Calculated properties

Calculations on Ti₄CN₃ (space group P4/mmm) with PW91 yield a formation energy per atom of -1.80 eV/atom. With r²SCAN, we obtain for Zr₂NbB₆ (zirconium niobium boride) (space group R3̄m) (remark: doubtful: it includes the strain energy of another functional's geometry) a formation energy per atom of -0.96 eV/atom. Calculations on LaPd2Pb (space group P4/mmm) with optB88-vdW yield a formation energy per atom of -0.54 eV/atom. Calculations on CaCAs2 (space group R-3m) with PBEsol yield a formation energy per atom of 0.33 eV/atom. Calculations on ScInN2 (space group P3m1) with RPBE yield a formation energy per atom of -0.64 eV/atom. With PBE+D3(BJ), we obtain for AgIn3 (space group P-6m2) (remark: doubtful: it includes the strain energy of another functional's geometry) a formation energy per atom of 0.03 eV/atom. Calculations on AlB2-type HfB2 (space group P6/mmm) with r²SCAN (remark: doubtful: it includes the strain energy of another functional's geometry) yield a formation energy per atom of -1.08 eV/atom. As measured, it has a formation enthalpy of -336.1 kJ/mol. Calculations on the Ta-Re compound TaRe₂ (space group P3̄m1) with PET-OMat-S (machine-learned potential) yield a formation energy per atom of -0.06 eV/atom.